DFT results

- tetragonal Pt6CdAl [P4/mmm, tetragonal]: r2SCAN-L formation energy from the elements -0.43 eV atom⁻¹
- orthorhombic Ga2CrTeO8 [Cmmm, orthorhombic], +1.2% biaxial strain in the (001) plane: r²SCAN largest Ga–ligand distance in the first coordination shell 2.047 angstrom, ε⊥ (normal to the (001) plane) -0.679 %
- Sc3Ga2Al3P8 [Cmm2], -0.8% biaxial strain in the (001) plane: HSE theoretical smallest valence-to-conduction band gap at the same k-point 1.659 eV
- orthorhombic niobium dioxide [Fmm2, orthorhombic]: SCAN+rVV10 volume per atom 12.4 A^3/atom; vs expt.: NbO2 (I41/a): volume = 11.68 Å³/atom (diffraction)
- rhombohedral lead metastannate [R-3, rhombohedral]: evGW0@r2SCAN theoretical energy gap 4.48 eV; vs expt.: PbSnO3 (Fd-3m): band gap = 2.8 eV (powder, UV-vis diffuse reflectance)
- Hg6S3Se2Te [R3m]: HSE theoretical energy gap 0.00 eV
- tetragonal V2Ni3Zn [P4/mmm, tetragonal]: GGA-PBEsol volume per atom 11.5 A^3/atom
- hexagonal chromium diphosphide [P63/mmc, hexagonal]: HSE theoretical smallest valence-to-conduction band gap at the same k-point 0.817 eV, reciprocal of the direction-averaged inverse hole effective mass 0.555 m_0
- trigonal V2MoO6 [P-31m, trigonal]: MACE-MPA-0 (machine-learned potential) Voigt–Reuss–Hill shear modulus 53.74 GPa, Hill Young's modulus EH 145.9 GPa, elastic tensor component C11 246.9 GPa, elastic tensor component C12 169.0 GPa, elastic tensor component C13 125.5 GPa, elastic tensor component C33 218.4 GPa
- triclinic C7H7ClN2S [P-1, triclinic], at 2 GPa: HSEsol theoretical smallest valence-to-conduction band gap at the same k-point 4.317 eV
- orthorhombic Nb3Ru6AlAg2 [Immm, orthorhombic]: GGA-PBEsol Voigt–Reuss–Hill shear modulus 72.08 GPa, Hill Young's modulus EH 196.5 GPa, Poisson's ratio from the Hill-averaged bulk and shear moduli 0.363, longitudinal wave velocity of the polycrystalline aggregate 5.644 km/s, transverse sound velocity vt of the polycrystalline aggregate 2.615 km/s, elastic-constant Debye temperature TD 357.1 K
- rhombohedral Cd7HgSeTe7 [R3m, rhombohedral]: SevenNet-0 (machine-learned potential) Voigt–Reuss–Hill shear modulus 10.06 GPa, Hill Young's modulus EH 27.55 GPa, elastic tensor component C11 50.93 GPa, elastic tensor component C12 28.26 GPa, elastic tensor component C13 25.67 GPa, elastic tensor component C33 53.98 GPa